Simulation summary

When thiogallate-type CdAl2Se4 is calculated with r²SCAN, the length of lattice vector a is 5.821 Å and the lattice parameter c is 10.76 Å. When it is measured, a = 5.746, c = 10.68 Å (thiogallate). We ran PBEsol on the (11-20) surface of GeC5 in P3m1 (8.3 Å film) and found that its E_vac − E_CBM is 4.44 eV. When Co1 Ni1 Te4 in P-3m1 is calculated with MACE-MPA-0 (machine-learned potential), the ΔH_f is -0.25 eV per atom. We ran revPBE on CaF2 in Fm-3m and found that its volume is 14.4 Å³ per atom. In experiments on CaF2 (Fm-3m), the volume is 13.59 Å³/atom (diffraction). We ran PBEsol on the (010) face of ordered Ga0.5Al0.5Sb in Cm (5.5 Å thick film) and found that its surface energy is 0.31 J/m2. When the (100) face of ordered InP0.6As0.4 in I-4m2 (4.2 Å thick film) is calculated with PBE+D3(BJ) (remark: doubtful: it includes the strain energy of another functional's geometry), the surface energy is 0.63 J/m2. When the (001) face of Hf2 Mo1 Pb2 Zr1 in Immm (22.7 Å thick film) is calculated with LDA, the DOS within ~0.2 eV of E_F is 0.542 states/eV per atom. We ran LDA on the (010) face of ordered Sn0.5Ge0.5O2 in Cmmm (13.3 Å thick film) (remark: doubtful: it includes the strain energy of another functional's geometry) and found that its surface energy is 1.34 J/m2.